First-principles data

With DFT-PBEsol, we obtain for rock-salt silicon carbide a lattice parameter a of 4.037 angstrom, a volumetric mass density of 4.048 g cm⁻³, an avg. NN distance r_NN of 2.018 angstrom, a shortest Si–X distance (X in the first shell) of 2.018 angstrom and a first-shell Si bond distance (max.) of 2.018 angstrom. In the lab, SiC (phase not stated) shows a density of 3.16 g/cm³ (ceramic, 293 K, sintered).
Calculations on Sc2InGaO6 in P-3m1 (+1.6% isotropic strain within the (0001) plane) with DFT-PBEsol yield a lattice parameter a of 3.414 angstrom, a c lattice constant of 12.25 angstrom, a volumetric mass density of 4.975 g cm⁻³, an avg. NN distance r_NN of 2.070 angstrom, a shortest O–X distance (X in the first shell) of 1.971 angstrom and a first-shell O bond distance (max.) of 2.225 angstrom.
Calculations on ordered RuGe0.5Si0.5 in P21 (+1.5% isotropic strain within the (001) plane) with DFT-PBEsol yield a lattice parameter a of 4.825 angstrom, a b of 4.833 angstrom, a c lattice constant of 4.693 angstrom, a volumetric mass density of 9.191 g cm⁻³, an avg. NN distance r_NN of 2.413 angstrom and a shortest Ge–X distance (X in the first shell) of 2.435 angstrom.
With DFT-PBEsol, we obtain for TaSbO5 in I4mm (under an applied pressure of 3 GPa) a lattice parameter a of 5.284 angstrom, a c lattice constant of 9.091 angstrom, a volumetric mass density of 5.008 g cm⁻³, an avg. NN distance r_NN of 1.889 angstrom, a shortest Ta–X distance (X in the first shell) of 1.840 angstrom and a first-shell Ta bond distance (max.) of 1.912 angstrom.
Calculations on YAlGa2N4 in I-4 (-0.8% uniaxial strain along [001]) with DFT-r2SCAN yield a lattice parameter a of 4.707 angstrom, a c lattice constant of 9.098 angstrom, a volumetric mass density of 5.129 g cm⁻³, an avg. NN distance r_NN of 1.969 angstrom, a shortest N–X distance (X in the first shell) of 1.915 angstrom and a first-shell N bond distance (max.) of 2.218 angstrom.
Calculations on Ge in P43212 with DFT-PBEsol yield a lattice parameter a of 5.919 angstrom, a c lattice constant of 6.995 angstrom, a volumetric mass density of 5.905 g cm⁻³, an avg. NN distance r_NN of 2.485 angstrom and a smallest separation between any germanium atom and another atom of 2.485 angstrom. In experiments on Ge (P43212), a = 5.93, c = 6.98 Å (st12) and the density is 5880 kg/m³ (γ, tP12, metastable, decompressed from high pressure).
Calculations on PbCd4Se5 in Imm2 (+0.75% isotropic strain within the (010) plane) with DFT-PBE yield a lattice parameter a of 4.459 angstrom, a b of 22.62 angstrom, a c lattice constant of 6.342 angstrom, a volumetric mass density of 5.459 g cm⁻³, an avg. NN distance r_NN of 2.717 angstrom and a shortest Se–X distance (X in the first shell) of 2.685 angstrom.
Calculations on ordered Ge0.5Si0.5O2 in I-4 (+0.75% isotropic strain within the (001) plane) with DFT-PBE yield a lattice parameter a of 5.085 angstrom, a c lattice constant of 7.466 angstrom, a volumetric mass density of 2.833 g cm⁻³, an avg. NN distance r_NN of 1.657 angstrom, a shortest Ge–X distance (X in the first shell) of 1.755 angstrom and a first-shell Ge bond distance (max.) of 1.755 angstrom.
Calculations on Sr2CeSnO6 in P4/mmm with DFT-PBEsol yield a lattice parameter a of 5.959 angstrom, a c lattice constant of 4.249 angstrom, a volumetric mass density of 5.834 g cm⁻³, an avg. NN distance r_NN of 2.246 angstrom, a shortest Sn–X distance (X in the first shell) of 2.026 angstrom and a first-shell Sn bond distance (max.) of 2.125 angstrom.
With DFT-PBEsol, we obtain for ordered Hf0.8Zr0.2C in R-3m (-1.5% isotropic strain within the (0001) plane) a lattice parameter a of 3.217 angstrom, a c lattice constant of 40.34 angstrom, a volumetric mass density of 11.92 g cm⁻³, an avg. NN distance r_NN of 2.290 angstrom, a shortest Hf–X distance (X in the first shell) of 2.286 angstrom and a first-shell Hf bond distance (max.) of 2.290 angstrom.
With DFT-PBEsol, we obtain for YSc2Ga3N6 in C2 (+1% isotropic strain within the (010) plane) a lattice parameter a of 5.571 angstrom, a b of 9.240 angstrom, a c lattice constant of 5.544 angstrom, a volumetric mass density of 5.886 g cm⁻³, an avg. NN distance r_NN of 2.131 angstrom and a shortest N–X distance (X in the first shell) of 2.055 angstrom.
Calculations on scheelite-type silver pertechnetate (uniaxial strain ε = +2% along [001]) with DFT-r2SCAN yield a lattice parameter a of 5.249 angstrom, a c lattice constant of 11.82 angstrom, a volumetric mass density of 5.500 g cm⁻³, an avg. NN distance r_NN of 1.861 angstrom, a shortest Ag–X distance (X in the first shell) of 2.536 angstrom and a first-shell Ag bond distance (max.) of 2.545 angstrom. Experiment gives unstrained AgTcO4 (scheelite, I41/a) a = 5.319, c = 11.875 Å (X-ray diffraction).
With DFT-PBEsol, we obtain for Mo3InSe3 in P63/m a lattice parameter a of 8.745 angstrom, a c lattice constant of 4.478 angstrom, a volumetric mass density of 7.162 g cm⁻³, an avg. NN distance r_NN of 2.692 angstrom, a shortest Mo–X distance (X in the first shell) of 2.589 angstrom and a first-shell Mo bond distance (max.) of 2.710 angstrom. In the lab, Mo3InSe3 (P63/m) shows a = 8.835, c = 4.492 Å (Tl2Mo6Se6 type, single crystal, X-ray diffraction).
With DFT-PBEsol, we obtain for Li2SrGa2 in I4/mmm (+2% isotropic strain within the (001) plane) a lattice parameter a of 4.891 angstrom, a c lattice constant of 9.182 angstrom, a volumetric mass density of 3.643 g cm⁻³, an avg. NN distance r_NN of 2.706 angstrom, a first-shell Ga bond distance (max.) of 2.677 angstrom and an out-of-plane strain normal to (001) of -1.126 %.
Calculations on TiSn3Se8 in C2/m (+1% isotropic strain within the (100) plane) with r2SCAN+D3(BJ) yield a lattice parameter a of 25.04 angstrom, a b of 3.800 angstrom, a c lattice constant of 6.653 angstrom, a volumetric mass density of 5.622 g cm⁻³, an avg. NN distance r_NN of 2.663 angstrom and a shortest Sn–X distance (X in the first shell) of 2.702 angstrom.
With PBE+D3(BJ), we obtain for MoReP2Cl2 in P-6m2 a lattice parameter a of 2.982 angstrom, a c lattice constant of 12.83 angstrom, a volumetric mass density of 6.973 g cm⁻³, an avg. NN distance r_NN of 2.501 angstrom, a shortest P–X distance (X in the first shell) of 2.464 angstrom and a first-shell P bond distance (max.) of 2.464 angstrom.
With DFT-PBEsol, we obtain for ordered Sn0.25Ge0.375Si0.375 in Cm (uniaxial strain ε = -1% along [100]) a lattice parameter a of 13.36 angstrom, a b of 4.102 angstrom, a c lattice constant of 7.127 angstrom, a volumetric mass density of 4.652 g cm⁻³, an avg. NN distance r_NN of 2.435 angstrom and a shortest Ge–X distance (X in the first shell) of 2.401 angstrom.
Calculations on Li2MnV3O8 in R3m (-1.5% uniaxial strain along [0001]) with DFT-PBE yield a lattice parameter a of 5.815 angstrom, a c lattice constant of 14.59 angstrom, a volumetric mass density of 4.077 g cm⁻³, an avg. NN distance r_NN of 1.942 angstrom, a shortest V–X distance (X in the first shell) of 1.894 angstrom and a first-shell V bond distance (max.) of 2.067 angstrom.
With DFT-r2SCAN, we obtain for M'-lutetium tantalate in P2/c (uniaxial strain ε = +0.5% along [010]) a lattice parameter a of 5.063 angstrom, a b of 5.450 angstrom, a c lattice constant of 5.245 angstrom, a volumetric mass density of 9.688 g cm⁻³, an avg. NN distance r_NN of 1.971 angstrom and a shortest Ta–X distance (X in the first shell) of 1.875 angstrom. Experiment gives LuTaO4 (M'-type fergusonite, P2/a, P2/c) a = 5.237, b = 5.424, c = 5.058 Å (ceramic, P2/a setting, powder XRD, on the paper's own axes). Experiment gives unstrained LuTaO4 (phase not stated) a density of 9.75 g/cm³.
Calculations on Ti3VAl2C2 in P3m1 with DFT-r2SCAN yield a lattice parameter a of 3.008 angstrom, a c lattice constant of 13.58 angstrom, a volumetric mass density of 4.251 g cm⁻³, an avg. NN distance r_NN of 2.261 angstrom, a shortest Al–X distance (X in the first shell) of 2.753 angstrom and a first-shell Al bond distance (max.) of 3.008 angstrom.
With DFT-PBE, we obtain for HfSiO4 (hafnium silicate) in F-43m a lattice parameter a of 8.293 angstrom, a volumetric mass density of 3.151 g cm⁻³ and an avg. NN distance r_NN of 1.693 angstrom. Measurements on HfSiO4 (hafnon, zircon type, I41/amd) find a density of 7 g/cm³.
Calculations on InGa3AlN5 in Cm (+2% uniaxial strain along [100]) with DFT-PBE yield a lattice parameter a of 11.05 angstrom, a b of 3.253 angstrom, a c lattice constant of 8.025 angstrom, a volumetric mass density of 5.621 g cm⁻³, an avg. NN distance r_NN of 1.968 angstrom and a shortest N–X distance (X in the first shell) of 1.904 angstrom.
Calculations on ordered SnSe0.5Te0.5 in R-3m with DFT-PBE yield a lattice parameter a of 4.409 angstrom, a c lattice constant of 43.08 angstrom, a volumetric mass density of 6.098 g cm⁻³, an avg. NN distance r_NN of 3.098 angstrom, a shortest Sn–X distance (X in the first shell) of 3.047 angstrom and a first-shell Sn bond distance (max.) of 3.183 angstrom.
Calculations on rutile MgF2 in P42/mnm (-2.4% biaxial strain in the (001) plane) with DFT-PBEsol yield a lattice parameter a of 4.514 angstrom, a c lattice constant of 3.106 angstrom, a volumetric mass density of 3.268 g cm⁻³, an avg. NN distance r_NN of 1.941 angstrom, a shortest Mg–X distance (X in the first shell) of 1.941 angstrom and a first-shell Mg bond distance (max.) of 1.995 angstrom. In the lab, unstrained MgF2 (P42/mnm) shows a density of 3.13 g/cm³ (293 K). In the lab, unstrained MgF2 (sellaite, rutile type, P42/mnm) shows a = 4.621, c = 3.05 Å (291 K, X-ray diffraction).